DFT results

Crystal & Symmetry & Case & Method & Computed band gap [eV] & experiment \\
\hline
Ca$_{3}$Ga$_{2}$N$_{4}$ & C2/c, no. 15 & - & r2SCAN+rVV10 & 2.56 & - \\
RbGaO$_{2}$ & Pbca, no. 61 & - & HSE06 & 4.88 & - \\
hafnium diarsenide (HfAs$_{2}$) & Pnma, no. 62 & - & HSE06 & 0.00 & - \\
Au$_{2}$SnO$_{3}$ & P2$_{1}$2$_{1}$2$_{1}$, no. 19 & - & evGW0 & 0.97 & - \\
tetragonal silver indium sulfide & - & - & DD-RSH-CAM with spin-orbit coupling & 1.94 & band gap = 1.9 eV (chalcopyrite, 298 K, low-temperature form) \\
orthorhombic cesium calcium iodide & - & - & HSE06 & 5.12 & - \\
Tl$_{2}$Se$_{5}$ & C2/m, no. 12 & - & HSE06 & 0.76 & - \\
Y12Bi3PaO28 & C2/m & - & r2SCANh & 3.07 & - \\
MgZn$_{3}$S$_{4}$ & P-43m, no. 215 & - & DD-RSH-CAM with spin-orbit coupling & 4.33 & Zn0.75Mg0.25S (alloy, P63mc): band gap = 3.95 eV (film, 300 K, optical transmission) \\
AgPS & Pbcn, no. 60 & - & HSE06 & 1.76 & - \\
InGa$_{31}$O$_{48}$ & P1, no. 1 & - & r2SCANh & 4.10 & - \\
Sr$_{2}$CuIn$_{3}$ & Cm, no. 8 & - & r2SCAN+rVV10 & 0.00 & - \\
lithium niobite (LiNbO$_{2}$) & - & - & HSE06 & 2.41 & - \\
Ag$_{3}$Cu$_{3}$P$_{2}$S$_{8}$ & P1, no. 1 & - & DD-RSH-CAM with spin-orbit coupling & 2.77 & Ag1.5Cu1.5PS4 (alloy, Pmn21): band gap = 2.37 eV (diffuse reflectance) \\
KAlO2 & Pbca & - & HSE06 & 5.79 & - \\
K3O(NO2) & I4cm & permittivity: HSE06 & an optimally tuned hybrid with HSE06's permittivity & 2.76 & - \\